First-principles data

DFT-PBEsol predicts that tetragonal lead zirconium titanium oxide Pb2ZrTiO6 (space group I4mm, #107) has a mean electronic relative permittivity of 6.873, a long-wavelength refractive index (mean over directions) of 2.622 and a birefringence (extraordinary less ordinary index) of -0.061. Measurements on PbZr0.5Ti0.5O3 (alloy, P4mm) find a refractive index of 2.54 (film, ellipsometry at 633 nm). Measurements on PbZr0.5Ti0.5O3 (perovskite, P4mm) find an electronic permittivity of 5.64 (film, spectroscopic ellipsometry).
DFT-PBE predicts that Cr3Re3C (space group Fd-3m) has a largest spin moment on one atom of 0.000 μB.
rev-vdW-DF2 gives orthorhombic Ge2SeS (space group Pmc21, #26) a computed band gap of 0.91 eV. Experimentally, Ge2SeS (alloy, Pnma) has a band gap of 1.28 eV (optical absorption).
SevenNet-0 (machine-learned potential) predicts that Ba2HfZrO6 (space group Fm-3m) (on the lattice of Ba2ZrTiO6) has a lowest optical phonon at the zone centre (negative if imaginary) of -48.04 cm⁻¹.
GLLB-SC predicts that tetragonal cadmium lead oxide CdPbO2 (space group P4mm, #99) (at 6 GPa) has a hole mass (harmonic mean over directions) of 0.455 m_e.
DFT-PBEsol gives rock-salt ScN (space group Fm-3m) a density of states within about 0.2 eV of the Fermi level of 0.030 states/eV per atom.
WC predicts that tetragonal CuCo7 intermetallic (space group P4/mmm, #123) has a density of states within about 0.2 eV of the Fermi level of 1.118 states/eV per atom, a spin polarisation near the Fermi level of -72.93 % and a largest spin moment on one atom of 1.702 μB.
DFT-PBE predicts that orthorhombic Ga3Al3P5As (space group Pmm2, #25) (+1% uniaxial strain along [100]) has a volume of 21.4 Å³/atom.
DFT-PBE gives berlinite-type GaPO4 (+1.5% biaxial strain in the (0001) plane) a strain normal to the (0001) plane of -0.763 %.
DFT-PBEsol gives Mn3Co3Sn2 (space group P-4m2) (on the lattice of Mn3Co3Ga2) a computed band gap of 0.00 eV.
DFT-r2SCAN gives hexagonal tantalum vanadium nitride TaVN2 (space group P-6m2, #187) (-1% biaxial strain in the (0001) plane) a density of states within about 0.2 eV of the Fermi level of 0.056 states/eV per atom, an energy relative to the unstrained cell of 4.932 meV/atom and a mean in-plane stress, positive in tension of -8.077 GPa.
DFT-PBE gives cubic lanthanum iron tin oxide La2FeSnO6 (space group Fm-3m, #225) (at 10 GPa) a density of states within about 0.2 eV of the Fermi level of 0.591 states/eV per atom, a spin polarisation near the Fermi level of -93.90 % and a largest spin moment on one atom of 3.315 μB.
DFT-PBEsol predicts that NbWO4 (space group Pmn21) (+1.5% shear strain between [100] and [001]) has a density of states within about 0.4 eV of the Fermi level of 0.416 states/eV per atom, an energy relative to the unstrained cell of 0.926 meV/atom and a shear stress of 1.742 GPa.
DFT-PBE gives monoclinic indium aluminum oxide InAl3O6 (space group Pm, #6) a mean electron mass of 0.33 m_e.
DFT-PBE predicts that orthorhombic tin lead hafnium oxide SnPbHf2O6 (space group Amm2, #38) has a hole mass (harmonic mean over directions) of 0.586 m_e.
TASK gives CdSnO2 (space group P4mm) (at 1.5 GPa) a hole mass (harmonic mean over directions) of 0.677 m_e.
r²SCAN+D4 predicts that hexagonal rubidium carbide RbC8 (space group P6/mmm, #191) (+1% biaxial strain in the (0001) plane) has a density of states within about 0.2 eV of the Fermi level of 0.226 states/eV per atom.
r²SCANh gives hexagonal cesium manganese iodide CsMnI3 (space group P63/mmc, #194) a net moment of 0.00 μB/atom.
DFT-r2SCAN predicts that orthorhombic indium iodide InI (space group Cmcm, #63) has a mean electron mass of 0.25 m_e.
MACE-MPA-0 (machine-learned potential) gives orthorhombic SnTeO5 (space group Pnma, #62) a volume of 19.0 Å³/atom.
MACE-MPA-0 (machine-learned potential) predicts that orthorhombic W2IrPt intermetallic (space group Pmm2, #25) (remark: without LO-TO splitting) has a top optical phonon of 152 cm-1.
DFT-r2SCAN gives trigonal lanthanum yttrium oxide LaYO3 (space group P3m1, #156) (+4.5% biaxial strain in the (10-10) plane) a volume of 15.6 Å³/atom.
CHGNet 0.3.0 (machine-learned potential) gives trigonal AlBN2 (space group P3m1, #156) (+2.4% uniaxial strain along [0001], other dimensions held) an energy relative to the unstrained cell of 7.386 meV/atom and a uniaxial stress, positive in tension of 12.04 GPa.
DFT-PBEsol gives Co3PbN (space group Pm-3m) a lowest optical phonon at the zone centre (negative if imaginary) of 127.2 cm⁻¹.